* GaRh3Mg3 (Cmmm, orthorhombic): r2SCAN meta-GGA shear modulus 56.7 GPa, Young's modulus 144 GPa, Poisson ratio 0.27, density 6.60 g/cm³, hydrostatic bulk modulus 106 GPa, universal anisotropy index 0.09
* ScCuSeS (C2/m, monoclinic): r2SCAN meta-GGA shear modulus 34.4 GPa, Young's modulus 88.3 GPa, Poisson ratio 0.29, density 4.65 g/cm³, hydrostatic bulk modulus 67.0 GPa, universal anisotropy index 0.70
* Al2Ta3Si4 (C2, monoclinic): r2SCAN meta-GGA shear modulus 132 GPa, Young's modulus 318 GPa, Poisson ratio 0.20, density 8.70 g/cm³, hydrostatic bulk modulus 176 GPa, universal anisotropy index 0.23
* In2Ni6N (P4/mmm, tetragonal): r2SCAN meta-GGA shear modulus 63.8 GPa, Young's modulus 171 GPa, Poisson ratio 0.34, density 9.20 g/cm³, hydrostatic bulk modulus 177 GPa, universal anisotropy index 0.10
* Mg2Sc6CO (Fm-3m, cubic): r2SCAN meta-GGA shear modulus 54.5 GPa, Young's modulus 135 GPa, Poisson ratio 0.24, density 3.05 g/cm³, hydrostatic bulk modulus 88.0 GPa, universal anisotropy index 1.0
* Y2Te5O13 (P-1): r2SCAN+rVV10 shear modulus 32.4 GPa, Young's modulus 78.9 GPa, Poisson ratio 0.22, density 5.64 g/cm³, hydrostatic bulk modulus 45.2 GPa, universal anisotropy index 0.89
* Cu8ZnAl2 (P-1): r2SCAN meta-GGA shear modulus 44.4 GPa, Young's modulus 121 GPa, Poisson ratio 0.36, density 7.84 g/cm³, hydrostatic bulk modulus 148 GPa, universal anisotropy index 6.6
* TmTlS2 (R-3m, rhombohedral): r2SCAN+rVV10 shear modulus 32.1 GPa, Young's modulus 80.6 GPa, Poisson ratio 0.26, density 7.29 g/cm³, hydrostatic bulk modulus 55.4 GPa, universal anisotropy index 0.62
* HfZr3 (Pmm2): r2SCAN meta-GGA shear modulus 46.4 GPa, Young's modulus 120 GPa, Poisson ratio 0.30, density 8.09 g/cm³, hydrostatic bulk modulus 98.9 GPa, universal anisotropy index 0.07
* Sn3CuZr5 (P63/mcm, hexagonal): r2SCAN meta-GGA shear modulus 70.4 GPa, Young's modulus 176 GPa, Poisson ratio 0.25, density 7.65 g/cm³, hydrostatic bulk modulus 118 GPa, universal anisotropy index 0.05
* Hf3RhCu2 (Cmmm): r2SCAN meta-GGA shear modulus 46.6 GPa, Young's modulus 127 GPa, Poisson ratio 0.36, density 12.6 g/cm³, hydrostatic bulk modulus 155 GPa, universal anisotropy index 0.42
* RuNi3Ca2P4 (P-4m2, tetragonal): r2SCAN meta-GGA shear modulus 58.8 GPa, Young's modulus 153 GPa, Poisson ratio 0.30, density 5.46 g/cm³, hydrostatic bulk modulus 128 GPa, universal anisotropy index 0.19
* LaBr2Cl (P21/m, monoclinic): r2SCAN+rVV10 shear modulus 17.9 GPa, Young's modulus 45.8 GPa, Poisson ratio 0.28, density 4.75 g/cm³, hydrostatic bulk modulus 33.5 GPa, universal anisotropy index 0.81
* Bi3AlBa3 (Cmce, orthorhombic): r2SCAN+rVV10 shear modulus 16.1 GPa, Young's modulus 41.2 GPa, Poisson ratio 0.28, density 6.27 g/cm³, hydrostatic bulk modulus 31.2 GPa, universal anisotropy index 0.65
* PdB2S4O16 (P-1, triclinic): r2SCAN+rVV10 shear modulus 17.2 GPa, Young's modulus 43.0 GPa, Poisson ratio 0.25, density 3.03 g/cm³, hydrostatic bulk modulus 22.4 GPa, universal anisotropy index 8.9
* Cu4Mg8Ca (I4/mmm, tetragonal): r2SCAN meta-GGA shear modulus 26.0 GPa, Young's modulus 67.5 GPa, Poisson ratio 0.30, density 3.33 g/cm³, hydrostatic bulk modulus 55.2 GPa, universal anisotropy index 1.1
* NaSb5O8 (P-1, triclinic): r2SCAN meta-GGA shear modulus 16.2 GPa, Young's modulus 39.5 GPa, Poisson ratio 0.22, density 5.21 g/cm³, hydrostatic bulk modulus 19.2 GPa, universal anisotropy index 2.4; vs experiment: density = 5.36 g/cm³
* Hf3Te4 (P63/m, hexagonal): r2SCAN+rVV10 shear modulus 33.2 GPa, Young's modulus 83.2 GPa, Poisson ratio 0.25, density 8.63 g/cm³, hydrostatic bulk modulus 55.7 GPa, universal anisotropy index 0.58
* Cu4MgSr2Ge3 (P-4m2, tetragonal): r2SCAN meta-GGA shear modulus 38.0 GPa, Young's modulus 97.1 GPa, Poisson ratio 0.28, density 5.91 g/cm³, hydrostatic bulk modulus 73.2 GPa, universal anisotropy index 0.30
* SrCa2(TeO3)3 (P21): r2SCAN meta-GGA shear modulus 18.2 GPa, Young's modulus 45.3 GPa, Poisson ratio 0.24, density 4.33 g/cm³, hydrostatic bulk modulus 25.3 GPa, universal anisotropy index 1.3
* UCd2O5 (C2/c, monoclinic): r2SCAN meta-GGA shear modulus 25.6 GPa, Young's modulus 71.3 GPa, Poisson ratio 0.39, density 7.70 g/cm³, hydrostatic bulk modulus 112 GPa, universal anisotropy index 0.89
* ZnGa2Se4 (P-42m): r2SCAN meta-GGA shear modulus 29.5 GPa, Young's modulus 73.9 GPa, Poisson ratio 0.25, density 5.14 g/cm³, hydrostatic bulk modulus 49.3 GPa, universal anisotropy index 0.94; vs experiment: ZnGa2Se4 (defect chalcopyrite (uncertain)): density = 5.21 g/cm³; ZnGa2Se4 (defect stannite, I-42m): bulk modulus = 47 GPa (powder, 300 K, high-pressure X-ray diffraction)
* Ru5La2B4 (Fmmm, orthorhombic): r2SCAN meta-GGA shear modulus 70.6 GPa, Young's modulus 187 GPa, Poisson ratio 0.33, density 8.68 g/cm³, hydrostatic bulk modulus 179 GPa, universal anisotropy index 0.30
* cubic antiperovskite Ca3SiO: r2SCAN meta-GGA shear modulus 56.2 GPa, Young's modulus 131 GPa, Poisson ratio 0.17, density 2.64 g/cm³, hydrostatic bulk modulus 66.1 GPa, universal anisotropy index 0.01